Calculated properties

InAl2Sb3 in P3m1 / PBEsol / computed band gap: 0.66 eV
niobium hemicarbide in P$\bar{3}$m1, +2.25% shear strain between [11-20] and [0001] / PBEsol / computed band gap: 0.00 eV; vs experiment: unstrained NbC0.5 (alloy, orthorhombic): band gap 0 eV (a metal, no gap)
GeSi$_3$O$_8$ in C2 / HSE06 / computed band gap: 6.54 eV
SiGeO$_4$ in Cmmm, +3% uniaxial strain along [001] / GW (G₀W₀@LDA) / computed band gap: 4.61 eV
BaCaF$_4$ in R$\bar{3}$m / r2SCAN0 / computed band gap: 9.66 eV
SiGe in R3 / HSE06@PBE / computed band gap: 0.95 eV; vs experiment: Si0.5Ge0.5 (alloy, amorphous): optical gap 1.43 eV (film, hydrogenated a-Si,Ge:H, about 50 at.% Ge, magnetron sputtered, Tauc plot)
CdZnSn2O6 in R3 / GW (G₀W₀@PBE) / computed band gap: 2.55 eV
C54 titanium disilicide in Fddd, +2.4% biaxial strain in the (001) plane, other dimensions held / PBE / computed band gap: 0.00 eV; vs experiment: unstrained TiSi2 (Fddd): band gap 0 eV (a metal, no gap)